Calculated properties

In experiments on In (I4/mmm), the plasma energy is 10.9 eV (unrestricted Drude plus two-Lorentz fit). According to r2SCAN, face-centered tetragonal In has an electronic DOS in a window of about ±0.2 eV centered on the Fermi energy of 0.395 states/eV per atom, an avg. Fermi velocity vF of 16.76 10⁵ m/s, an isotropically averaged Drude plasma energy of 10.61 eV, an ωp (basal plane) of 10.55 eV, a bare c-axis plasma frequency ωp,c of 10.73 eV and a bulk resistivity × MFP, directional mean of 7.463 10⁻¹⁶ Ω m². At the HSE06 level, tetragonal MnCoGa (I4mm, tetragonal) shows an electronic DOS in a window of about ±0.2 eV centered on the Fermi energy of 0.223 states/eV per atom, a degree of spin polarisation around EF of -5.69 % and a maximum site-projected spin moment of 3.980 μB. At the rSCAN level, rhombohedral HfNbC2 (R-3m, rhombohedral) (+3% biaxial strain parallel to (11-20), zero out-of-plane strain) (remark: doubtful: the average over energy may be far from the value at the Fermi level itself, and can even change the other way) shows an electronic DOS in a window of about ±0.2 eV centered on the Fermi energy of 0.335 states/eV per atom. At the vdW-DF2 level, tetragonal W2MoPd (P4/mmm, tetragonal) shows an electronic DOS in a window of about ±0.2 eV centered on the Fermi energy of 1.042 states/eV per atom and an avg. Fermi velocity vF of 3.461 10⁵ m/s. According to HISS, cubic WRu2Cu (Fm-3m, cubic) has an electronic DOS in a window of about ±0.2 eV centered on the Fermi energy of 0.560 states/eV per atom and an avg. Fermi velocity vF of 4.772 10⁵ m/s. At the r2SCAN level, hexagonal Cu2Zn4GeSi (P-6m2, hexagonal) shows an electronic DOS in a window of about ±0.2 eV centered on the Fermi energy of 0.305 states/eV per atom. At the HISS level, cubic YPd2Ga (Fm-3m, cubic) shows an electronic DOS in a window of about ±0.2 eV centered on the Fermi energy of 0.397 states/eV per atom, an avg. Fermi velocity vF of 8.613 10⁵ m/s, an elastic modulus C11 of 145.2 GPa, an elastic modulus C12 of 100.3 GPa and an elastic modulus C44 of -27.36 GPa. According to HSE06, orthorhombic Sn2Pb3Si3 (Cmm2, orthorhombic) (biaxial ε∥ = +1%, (001) plane) has an electronic DOS in a window of about ±0.2 eV centered on the Fermi energy of 0.085 states/eV per atom, a strain energy per atom of 1.571 meV per atom and an average in-plane stress (σxx + σyy)/2 (tensile > 0) of 0.759 GPa. At the LDA level, hexagonal Zr2NS (P63/mmc, hexagonal) shows an electronic DOS in a window of about ±0.2 eV centered on the Fermi energy of 0.381 states/eV per atom. At the LAK level, tetragonal rutile VO2 (+2% [110] uniaxial strain, lateral dimensions fixed) shows an electronic DOS in a window of about ±0.2 eV centered on the Fermi energy of 0.424 states/eV per atom, a degree of spin polarisation around EF of 100 % and a maximum site-projected spin moment of 1.162 μB. According to r2SCAN+rVV10, tetragonal SrCuZn (P4/nmm, tetragonal) has an electronic DOS in a window of about ±0.2 eV centered on the Fermi energy of 0.570 states/eV per atom. According to HSE06, tetragonal Nb5WSn2 (P-4m2, tetragonal) has an electronic DOS in a window of about ±0.2 eV centered on the Fermi energy of 0.770 states/eV per atom. According to mBEEF, orthorhombic WAu (Cmme, orthorhombic) (keeping the NbAu lattice) has an electronic DOS in a window of about ±0.2 eV centered on the Fermi energy of 0.661 states/eV per atom and an avg. Fermi velocity vF of 5.423 10⁵ m/s. According to OFR2, cubic HfTaNbCu (F-43m, cubic) has an electronic DOS in a window of about ±0.2 eV centered on the Fermi energy of 0.811 states/eV per atom and an avg. Fermi velocity vF of 3.563 10⁵ m/s. At the TPSS level, CsCl-type TiCu (remark: doubtful: a missing or small moment may come from starting with too little spin, or none) shows an electronic DOS in a window of about ±0.2 eV centered on the Fermi energy of 1.879 states/eV per atom and an avg. Fermi velocity vF of 1.975 10⁵ m/s. According to PBEsol, orthorhombic Mg4Sc4ZnCu (Cmmm, orthorhombic) has an electronic DOS in a window of about ±0.2 eV centered on the Fermi energy of 1.088 states/eV per atom.